Simulation summary

[DFT-PBEsol] silver indium ditelluride (space group R-3m, rhombohedral): bulk modulus = 62 GPa; vs experiment: AgInTe2 (I-42d): bulk modulus = 34.01 GPa (powder)